| formula | symmetry | system | experiment | functional | remark | result |
|---|---|---|---|---|---|---|
| Hf2Ga2Al | Fdd2 | (100) surface, 4.7 Å film | - | DFT-PBEsol | - | density of states within about 0.2 eV of the Fermi level 0.770 states/eV per atom |
| Y$_{2}$ScGaN$_{4}$ | C2/m | - | - | DFT-PBEsol | - | lowest optical phonon at the zone centre (negative if imaginary) -46.68 cm⁻¹ |
| CaNbIr$_{2}$Al | I$\bar{4}$m2 | - | - | SevenNet-0 (machine-learned potential) | - | shear modulus (Hill average) 34.33 GPa; Young's modulus (Hill average) 94.68 GPa; elastic constant C11 153.1 GPa; elastic constant C12 106.6 GPa; elastic constant C13 118.2 GPa; elastic constant C33 200.6 GPa |
| Ru$_{4}$IrRhCo$_{8}$ | Pm | - | - | DFT-PBEsol | - | density of states within about 0.4 eV of the Fermi level 1.332 states/eV per atom; spin polarisation near the Fermi level -21.65 %; largest spin moment on one atom 1.600 μB; energy of mixing from Ru2IrCo4 and Ru2RhCo4 in the R3m structure -1.967 meV/atom |
| IrCuZnGa | I$\bar{4}$m2 | - | - | DFT-r2SCAN | - | lattice constant a 3.821 Å; lattice constant c 7.278 Å; density 12.21 g/cm³; mean distance to the nearest neighbour 2.638 Å; shortest distance between two atoms 2.638 Å |
| Ti$_{4}$AlN$_{3}$ | P6$_{3}$/mmc | Cr replacing Al, 12.5% Cr | - | optPBE-vdW | doubtful: the cell isn't fully relaxed | net spin moment of the cell 3.118 μB; largest spin moment on one atom 2.829 μB |
| VRuCoGa | F$\bar{4}$3m | - | VRuCoGa (alloy, Pm-3m): saturation moment per atom = 0.21 μB (5 K, VSM magnetisation isotherm up to 40 kOe) | OFR2 | - | magnetic moment 0.25 μB/atom |
| La$_{3}$Au$_{3}$Sb$_{4}$ | I$\bar{4}$3d | P replacing Sb, 1 in 16 | - | optB88-vdW | doubtful: it includes the strain energy of another functional's geometry | substitution energy 0.44 eV |
| AuCd-type MoPt | - | (110) surface plane, 8.1 Å film | - | HSEsol | - | calculated band gap 0.00 eV |
| Hf$_{2}$Pt$_{2}$AlSb | I$\bar{4}$2d | (110) surface plane, 6.6 Å film | - | vdW-DF-cx | doubtful: it includes the strain energy of another functional's geometry | surface energy 2.14 J/m2 |
| Ra2LuMoO6 | Fm-3m | (110) surface, 8.9 Å film | - | HISS | - | density of states within about 0.2 eV of the Fermi level 0.364 states/eV per atom |
| CoNiCu$_{3}$Al$_{5}$ | P4mm | - | - | DFT-HSE06 | - | density of states within about 0.2 eV of the Fermi level 0.147 states/eV per atom; spin polarisation near the Fermi level 8.73 %; largest spin moment on one atom 1.140 μB |
| Ti$_{2}$Mo$_{3}$ | R$\bar{3}$m | (11$\bar{2}$0) surface plane, 6.6 Å film | - | DFT-HSE06 | - | work function 4.71 eV |
| VRh | Cmmm | (100) surface plane, 17.3 Å film | - | HISS | doubtful: it includes the strain energy of another functional's geometry | surface energy 3.33 J/m2 |
| Nb$_{6}$VPd | I4/mmm | (100) surface plane, 6.9 Å film | - | optB88-vdW | - | density of states within about 0.2 eV of the Fermi level 1.281 states/eV per atom |
| RuFeIr$_{3}$ | - | (001)-oriented film, about 10 Å thick (on the ordered crystal's own axes) | - | DFT-r2SCAN | doubtful | magnetic moment 0.37 μB/atom |
| AcGaF$_{6}$ | R$\bar{3}$m | neutral native F interstitial, 24-atom cell | - | DFT (LDA) | - | net spin moment of the cell 1 μB; largest spin moment on one atom 0.409 μB |
| Cd$_{2}$SnBr$_{6}$ | C2/m | freestanding sheet, 2 layers | - | rVV10 | - | calculated band gap 2.15 eV |
| ZrSeTe | - | Bi replacing Se in a sheet, 1 in 12 | - | MS-PBEl | doubtful: it includes the strain energy of another functional's geometry | substitution energy 2.34 eV |
| ordered Mg$_{0.375}$Cd$_{0.625}$Se | Pm | As replacing Se (site 6 of 6), 1 in 16 | - | AM05 | - | net spin moment of the cell 1 μB; largest spin moment on one atom 0.536 μB |
| Cu$_{11}$Ga$_{3}$ | Pm | Si replacing Ga (site 1 of 2), 1 in 6 | - | r²SCAN+D3(BJ) | - | substitution energy 0.10 eV |
| Nb$_{2}$V$_{2}$C$_{3}$ | R3m | - | - | optB88-vdW | - | density of states within about 0.4 eV of the Fermi level 0.605 states/eV per atom |
| Au$_{6}$Cu | P4/mmm | neutral missing Au atom (10-fold site), 28-atom cell, Cu-rich | - | r²SCAN+SOC | doubtful: it includes the strain energy of another functional's geometry | formation energy 1.13 eV |
| HfMoPt$_{4}$Si$_{6}$ | Pm | neutral missing Pt atom (site 1 of 4), 24-atom cell | - | DFT-PBEsol | - | density of states within about 0.4 eV of the Fermi level 0.302 states/eV per atom |
| KBiSSe | R3m | (11$\bar{2}$0) surface plane, 4.2 Å film | - | WC | - | ionization potential 4.49 eV |
| K4InBr4Cl | I4/m | - | - | SCAN+rVV10 | - | calculated band gap 3.53 eV |
| TmPtP | P$\bar{6}$m2 | - | - | PBEsol+U+SOC | - | density of states within about 0.2 eV of the Fermi level 0.965 states/eV per atom; largest spin moment on one atom 1.668 μB; largest orbital moment on one atom, in size 2.972 μB |
| ZrNCl | - | O substituting for N in a sheet, 1 in 8 | - | optB88-vdW | doubtful | net spin moment of the cell 0.323 μB; largest spin moment on one atom 0.038 μB |
| Fe$_{8}$Al$_{2}$Si | C2/m | (001) surface plane, 15.8 Å film | - | DFT-r2SCAN | - | magnetic moment 1.66 μB/atom |
| Ti$_{2}$Ir$_{2}$In | P4/mbm | neutral missing Ir atom, 40-atom cell | - | DFT-r2SCAN | - | mean outward shift of the defect site's first shell of neighbours -0.020 Å; largest shift of a host atom 0.137 Å |
| HfZr$_{2}$Cu | P4/mmm | Ta replacing Hf, 1 in 8 | - | HSE12s | - | density of states within about 0.4 eV of the Fermi level 0.729 states/eV per atom |
| In5Al3As6Sb2 | P1 | neutral Sb interstitial, 32-atom cell, from the pure elements | - | r²SCAN+rVV10 | doubtful: it includes the strain energy of another functional's geometry | formation energy 3.48 eV |